When intermetallic Ti4IrCu (space group P4/mmm) is calculated with DFT-PBEsol, the frequency of the lowest Γ-point optical mode (negative values denote imaginary frequencies) is 97.69 1/cm. When In5Al2P4As3 (space group R3m) (under biaxial strain of +2.4% in the (0001) plane, other dimensions fixed) is calculated with DFT-PBEsol, the frequency of the lowest Γ-point optical mode (negative values denote imaginary frequencies) is 29.48 1/cm. When Ca3Mg2Cu2As4 (space group P-3m1) is calculated with vdW-DF3-opt1, the ΔEf is -0.91 eV atom⁻¹. When NbRh2 (space group Cmmm) is calculated with PET-OMat-S (machine-learned potential), the frequency of the lowest Γ-point optical mode (negative values denote imaginary frequencies) is 97.23 1/cm. We ran DFT (LDA) on the niobium hafnium carbide NbHfC (space group P3m1) and found that its ΔEf is -0.60 eV atom⁻¹. We ran DFT-r2SCAN on Zn2PbSiN4 (space group Pm) and found that its average of the 4 shortest interatomic distances from the Pb site is 2.177 Å. We ran rVV10 on the palladium tin sulfide PdSnS4 (space group C2/m) (remark: doubtful: it relaxed to a cell whose proportions differ from the given one's by over 8%) and found that its computed band gap is 0.39 eV. We ran DFT-HSE06 on L12 Ni3Ge (+0.8% uniaxial deformation along [111]) and found that its frequency of the lowest Γ-point optical mode (negative values denote imaginary frequencies) is 152.1 1/cm. When the yttrium ruthenium rhodium boride YRu2RhB2 (space group Cmmm) is calculated with DFT-PBEsol, the K0 is 237 GPa. We ran WC on δ-WN (space group P-6m2) (+1.5% shear strain between [0001] and [1-100]) and found that its DOS within ~0.2 eV of EF is 0.508 states/eV per atom and its mean magnitude of the group velocity on the Fermi surface is 7.151 10⁵ m/s. When LiTaO3 (space group Pm-3m) is calculated with DFT-PBEsol, the average volume per atom is 12.2 Å³ per atom. In the lab, LiTaO3 (R3c) shows a volume of 10.56 Å³/atom (diffraction). When MnGe4S2Se3 (space group R3m) is calculated with DFT-PBEsol (remark: not the ground state; doubtful: the gap is so narrow that the bands may be inverted), the electron effective mass m* is 0.46 m_0. We ran DFT-PBEsol on intermetallic Nb4W2Mo3 (space group P-3m1) and found that its DOS within ~0.2 eV of EF is 0.509 states/eV per atom, its GH is 97.86 GPa, its Hill Young's modulus EH is 258.9 GPa, its stiffness matrix element C11 is 367.4 GPa, its stiffness matrix element C12 is 177.3 GPa and its stiffness matrix element C13 is 188.1 GPa. When intermetallic ZrPdGa (space group P-6m2) is calculated with SG4, the ΔEf is -0.78 eV atom⁻¹. We ran PET-OMat-S (machine-learned potential) on ordered Ga0.125Al0.875N (space group Cmmm) (-2% equibiaxial strain in (001)) and found that its average volume per atom is 8.3 Å³ per atom. When ordered Hg0.5Zn0.5S0.25Te0.75 (space group Pm) is calculated with mBJ, the hole effective mass mh* harmonically averaged over directions is 0.205 m_0. We ran DFT-PBEsol on intermetallic PdCd2 (space group I4/mcm) (at the lattice parameters of PdIn2) and found that its average of the 15 shortest interatomic distances from the Cd site is 3.279 Å. When Ge2Si (space group P3m1) (under biaxial strain of -2.25% in the (0001) plane, other dimensions fixed) is calculated with Tersoff (force field), the strain energy Es is 15.28 meV atom⁻¹ and the mean in-plane stress (negative in compression) is -5.253 GPa. When CaO2 (calcium peroxide) (space group Cmcm) (-1.5% equibiaxial strain in (001)) is calculated with DFT-r2SCAN, the strain energy Es is 4.132 meV atom⁻¹ and the mean in-plane stress (negative in compression) is -2.820 GPa. When the lanthanum manganese silicide LaMnSi3 (space group Fmm2) is calculated with r²SCAN+rVV10, the DOS within ~0.4 eV of EF is 0.635 states/eV per atom. When Zn5STe4 (space group I-4) is calculated with DFT-PBEsol, the average volume per atom is 25.9 Å³ per atom. We ran PET-MAD-S 1.6 (machine-learned potential) on Sr3NF3 (space group P2_1/m) and found that its average volume per atom is 18.7 Å³ per atom. When Pb4SnS4Se (space group R-3m) (-1% equibiaxial strain in (0001)) is calculated with HISS, the computed minimum direct energy gap is 0.627 eV, the strain energy Es is 1.560 meV atom⁻¹ and the mean in-plane stress (negative in compression) is -0.938 GPa. We ran PET-OMat-S (machine-learned potential) on delafossite CuAlO2 (space group R-3m) (+0.5% biaxial strain in the (10-10) plane) and found that its strain energy Es is 0.717 meV atom⁻¹ and its mean in-plane stress (negative in compression) is 2.199 GPa. When the cesium lithium palladium fluoride CsLiPdF6 (space group P312) is calculated with mBEEF (remark: doubtful), the hole effective mass mh* harmonically averaged over directions is 6.233 m_0. We ran vdW-DF-C09 on ordered Mg0.5Cd0.5O (space group Pmmn) (remark: doubtful: it includes the strain energy of another functional's geometry) and found that its ΔEf is -2.10 eV atom⁻¹. We ran MACE-MPA-0 (machine-learned potential) on MgCu2SiSTe3 (space group Cm) (remark: without LO-TO splitting) and found that its highest-frequency Γ mode without LO–TO splitting is 381 1/cm. We ran GFN1-xTB (tight binding) on wurtzite BeTe (space group P63mc) (+1.5% biaxial strain in the (11-20) plane, other dimensions held) and found that its strain energy Es is 6.486 meV atom⁻¹ and its mean in-plane stress (negative in compression) is 3.127 GPa. We ran WC on Na2H2S (space group C2/c) and found that its average volume per atom is 14.4 Å³ per atom. We ran DFT-HSE06 on AgGaCl3Br (space group P1) (+2% uniaxial strain along [100]) and found that its computed minimum direct energy gap is 4.748 eV. When PdPt2Sb2 (space group R-3m) is calculated with optB86b-vdW (remark: doubtful: it includes the strain energy of another functional's geometry), the ΔEf is -0.36 eV atom⁻¹. When NiSi (nickel monosilicide) (space group Pmmn) is calculated with DFT-PBEsol, the transverse acoustic velocity vT in polycrystalline form is 3.504 km s⁻¹ and the ΘD (elastic) is 520.6 K. In the lab, NiSi (Pnma) shows a Debye temperature of 497 K (single crystal, calorimetric, T^3 term of the low-temperature specific heat).